Formula & Symmetry & System & Method & Remark & Result & measured \\
\hline
Lu2SiO5 & P21/c & - & r2SCAN meta-GGA & - & volume 12.1 Å³/atom & volume = 12.04 Å³/atom (diffraction) \\
tetragonal HgAg$_2$I$_4$(001) surface & - & top layer half a layer of Ag, then 2 I, from the bulk band edges & r2SCAN+rVV10 & - & electron affinity 4.66 eV & - \\
Ca2GeS4 & Pnma & (110) surface, ending in S over S & r2SCAN+rVV10 & - & outer atoms move out from slab middle (S) -0.45 Å & - \\
CuBiOSe & P4/nmm & Cu-on-Bi antisite, under the most favorable growth conditions for the defect & r2SCAN with HSE06 band edges & further charges may be stable & formation energy with Fermi level at valence band top (charge -1) 0.98 eV; formation energy with Fermi level at valence band top (charge -2) 1.75 eV & - \\